Calculated properties

crystal & symmetry & case & observed & functional & result \\
\hline
GaAl2BN4 & I-4 & at 8 GPa & - & M05 & calculated smallest direct gap 5.192 eV \\
geikielite (MgTiO3) & R-3 & - & band gap 3.7 eV (298 K) & PBEsol & calculated smallest direct gap 3.608 eV \\
Cd2Hg3Zn3S8 & P3m1 & - & - & B1WC & calculated smallest direct gap 1.227 eV \\
WMoS4 & P-6m2 & +4.5% biaxial strain in the (0001) plane & unstrained WMoS4 (alloy, P63/mmc): smallest direct gap 1.92 eV (80 K, reflectance) & HSE06+D3(BJ) & calculated smallest direct gap 1.392 eV \\
MgCdZnSe3 (magnesium cadmium zinc selenide) & P3m1 & - & - & SCAN & calculated smallest direct gap 1.531 eV \\
CuAu-ordered Ga0.5Al0.5As & - & at 1 GPa & - & WC & calculated smallest direct gap 1.039 eV \\
InGa4P2As3 & R3m & +2.4% biaxial strain in the (0001) plane, other dimensions held & - & r2SCAN+rVV10+SOC & calculated smallest direct gap 0.700 eV \\
Cs4RbCuO2S & P4/mmm & - & - & r2SCAN+D4 & calculated smallest direct gap 1.148 eV \\
BeZnSi2Sb4 & I-4 & - & - & HSE06 & calculated smallest direct gap 1.445 eV; reciprocal of the direction-averaged inverse hole effective mass 0.164 m_e \\
KLi2Sb (potassium lithium antimonide) & R3m & - & - & M08-HX & calculated smallest direct gap 2.370 eV \\
ZnAl2GeN4 & I-42m & - & - & r2SCANh & calculated smallest direct gap 4.118 eV \\
ordered Cd0.5Zn0.5S & P3m1 & -1% biaxial strain in the (0001) plane & - & HLE16 & calculated smallest direct gap 2.855 eV \\
ZnAl2S4 & R-3m & - & - & LDA & calculated smallest direct gap 1.413 eV \\
KICl2 & R-3m & on the lattice of RbICl2 & - & HSE06 & calculated smallest direct gap 3.660 eV \\
GaAlN2 & R-3m & - & - & DD-r2SCANH & calculated smallest direct gap 4.763 eV \\
AuBr3 (gold bromide) & P-1 & at 1.5 GPa & - & r2SCAN+D3(BJ)-ATM & calculated smallest direct gap 1.007 eV \\
MgMoN2 (magnesium molybdenum nitride) & P63/mmc & -3% biaxial strain in the (10-10) plane & - & DSH & calculated smallest direct gap 2.161 eV \\
YSc2InN4 & P4mm & - & - & HSE06 & calculated smallest direct gap 1.454 eV \\
LiThNSe & R-3m & - & - & HSE06 & calculated smallest direct gap 2.907 eV \\
LaPbSbO6 & P312 & - & - & DD-r2SCANH & calculated smallest direct gap 4.775 eV \\
RbClF & I4/mmm & - & - & HSE06 & calculated smallest direct gap 4.636 eV \\
BaSnO3 (barium tin oxide) & C2/m & on the lattice of PbSnO3 & unstrained BaSnO3 (cubic perovskite, Pm-3m): smallest direct gap 3.1 eV (single crystal, optical transmission) & LDA & calculated smallest direct gap 2.313 eV \\
CdZn5Te6 (cadmium zinc telluride) & P-4m2 & - & - & GW (G₀W₀@PBEsol) & calculated smallest direct gap 1.915 eV \\
AlSiCN & P3m1 & -0.8% uniaxial strain along [11-20] & - & DD-r2SCANH & calculated smallest direct gap 5.928 eV \\